Computed values

Task: estimate the GGA-PBE result for GaInO3 (R-3) (-1.5% uniaxial strain along [11-20]).
Answer: average Poisson strain 0.519 %

Task: estimate the GGA-PBEsol result for Br2CaH12O6 (P321) (+0.5% uniaxial strain along [0001]).
Answer: lowest optical-branch frequency at the BZ center (negative for an imaginary mode) 63.20 cm-1, relative permittivity εr (electronic contribution, averaged over directions) 2.741, long-wavelength refractive index n∞ averaged over polarisation directions 1.655 and refractive index difference ne − no -0.052

Q: What does PET-OMat-S (machine-learned potential) give for GeSeSn2Te2 (P-3m1) (remark: without LO-TO splitting)?
A: The highest-frequency Γ mode without LO–TO splitting is 149 cm-1.

Q: What does GGA-PBE give for RhCu2Al6 (C2/m) (at 5 GPa)?
A: The calculated band gap is 0.0 eV.

Q: What does GGA-PBE give for Pb2S3Zn (P3m1)?
A: The cell volume per atom is 29 A^3/atom.

Task: estimate the r²SCAN result for Ag2GePbTe4 (Ama2) (-2.4% biaxial strain in the (001) plane, other dimensions held).
Answer: mean NN distance 2.696 Å, min. Pb–1NN distance 3.169 Å and first-shell Pb bond distance (max.) 3.884 Å

Task: estimate the r²SCAN result for a two-dimensional crystal of BiScSeTe2.
Answer: electron affinity (EA) 4.6 eV

Task: estimate the SevenNet-0 (machine-learned potential) result for SnGeCO (R3m).
Answer: cell volume per atom 15 A^3/atom

Task: estimate the PBE+D3(BJ) result for beta-gallium(II) sulfide (+1.5% uniaxial strain along [1-100], other dimensions held) (remark: without LO-TO splitting).
Answer: highest-frequency Γ mode without LO–TO splitting 354 cm-1
As measured, unstrained GaS (hexagonal layered, P63/mmc) has a highest zone-centre phonon of 360 cm⁻¹ (300 K, Raman spectroscopy).

Q: What does WC give for willemite-II silicon nitride (I-43d) (remark: doubtful: it includes the strain energy of another functional's geometry)?
A: The total-energy difference E − E_P63/m is 84.24 meV/atom.

Task: estimate the BLYP result for TiNbAl2 (P4/mmm) (remark: doubtful).
Answer: average electron speed at the Fermi level 3.579 10⁵ m/s

Task: estimate the optB88-vdW result for GeS2Se2Si (C2) (C2 order with 50% unlike pairs).
Answer: CBM effective mass 0.50 m0

Q: What does GGA-PBE give for Cu (Fm-3m)?
A: The density is 8.826 g/cm³, the mean NN distance is 2.567 Å, the length of lattice vector a is 3.630 Å and the avg. NN distance at the Cu site (12 neighbors) is 2.567 Å.
As measured, Cu (Fm-3m) has a density of 8.92 g/cm³ (annealed) and a = 3.61 Å (fcc, 298 K).

Task: estimate the PET-OMAD-S+D3(BJ) (machine-learned potential) result for GaInSSe (P-6m2).
Answer: Voigt–Reuss–Hill shear modulus 19.78 GPa, VRH-averaged elastic modulus E 50.61 GPa, second-order elastic constant C11 85.25 GPa, second-order elastic constant C12 30.45 GPa, second-order elastic constant C13 17.58 GPa and second-order elastic constant C33 54.33 GPa

Task: estimate the GGA-PBE result for B2FeNi (Pmc21) (-2.25% uniaxial strain along [100]).
Answer: first-shell Ni bond distance (max.) 2.160 Å and average Poisson strain 0.834 %

Q: What does GGA-PBEsol give for Co3Pt2Si10 (R-3m)?
A: The formation energy per atom is -0.5 eV/atom.